Crystal & Symmetry & System & measured & Functional & Remark & Result \\
\hline
K2TaSbO6 & P4/mmm & +3% uniaxial strain along [110], other dimensions held & - & r²SCAN & - & energy relative to the unstrained cell 11.60 meV/atom; uniaxial stress, positive in tension 9.984 GPa \\
MnS2 & Pnnm & +1.5% biaxial strain parallel to (001) & unstrained MnS2 (Pa-3): band gap = 2.0 eV (approximate value quoted from Zhou et al.) & RPBE & - & calculated band gap 0.00 eV \\
Ca2TiSnO6 & P4/mmm & - & - & r²SCAN & doubtful & hole mass (harmonic mean over directions) 1.177 m_e \\
HfO6Pb2Ru & I4mm & - & - & SevenNet-0 (machine-learned potential) & - & volume 13.6 Å³/atom \\
YLuAlN3 & Imm2 & at 4 GPa & - & PBE & - & calculated band gap 0.53 eV \\
AlCuNbNi & P4mm & - & - & PBE & - & formation energy -0.28 eV/atom \\
Ge9Si6Sn & P3m1 & +2.4% biaxial strain parallel to (0001) & - & r²SCAN & - & calculated band gap 0.00 eV \\
As3Na5Sr2 & I4/mmm & - & - & MACE-MPA-0 (machine-learned potential) & - & formation energy -0.60 eV/atom \\